Calculated properties

PBEsol run on magnesium silicide MgSi (space group No. 2), (010) surface, d_slab = 11.5 Å finished: mean nearest-neighbour distance = 2.566 angstrom, slab thickness d between the centres of the outermost atoms = 10.74 angstrom, shortest nearest-neighbor distance = 2.396 angstrom
PBE run on Ge1 Li2 S4 Sr1 (space group No. 121), point defect Cl_S, 6.25% Cl-doped, under +0.8% (001) epitaxial strain finished: total spin moment per cell = 0.993 Bohr magnetons, maximum local spin moment = 0.256 Bohr magnetons
PBEsol run on Cd2STe (space group R3m), (11-20) surface, 4.4 Å film (remark: doubtful: it includes the strain energy of another functional's geometry) finished: surface formation energy = 0.2 J/m^2
PBEsol run on ordered Hg₀.₂₅Zn₀.₇₅S₀.₅Te₀.₅ (space group No. 156), point defect Sb_Te (site 1 of 4), substitution level 1/12 finished: theoretical E_LUMO − E_HOMO = 0.000 eV
TPSS run on rock-salt NaBr (space group Fm-3m) finished: volume per atom = 27 Å³ per atom [expt.: volume 26.64 Å³/atom (diffraction)]
PBE+D3(BJ) run on Br1 In2 P1 (space group No. 31), 2D slab, thickness of 2 layers (remark: doubtful: the k-points may have missed a band edge, or a crossing of bands) finished: ionization potential = 5.7 eV
PBEsol run on silver tantalum oxide AgTaO₃ (space group No. 167), (112̄0) surface, d_slab = 5.5 Å finished: ionization potential = 5.6 eV
PBEsol run on C1 Ge2 Si2 Sn1 (space group No. 156), (112̄0) surface, d_slab = 7.6 Å finished: ionization potential = 4.6 eV
PBEsol run on high quartz (SiO₂) finished: volume per atom = 14 Å³ per atom [expt.: volume 13.23 Å³/atom (diffraction)]
PBE run on scheelite-type RbTcO4 (space group I41/a) finished: volume per atom = 20 Å³ per atom [expt.: volume 18.70 Å³/atom (diffraction)]
PBE+D3(BJ) run on palladium aluminum iodide Pd₅AlI₂ (space group No. 139), 2D slab, thickness of 2 layers finished: mean nearest-neighbour distance = 2.696 angstrom, out-of-plane distance between the outermost atoms = 17.00 angstrom, average spacing between adjacent layers = 9.673 angstrom
LDA run on rock-salt ZnO (space group No. 225), point defect v_Zn⁰, supercell of 32 atoms (remark: doubtful: the moment doesn't fit the electron count, so bands are partly filled on this k-mesh) finished: total spin moment per cell = 0.571 Bohr magnetons, maximum local spin moment = 0.034 Bohr magnetons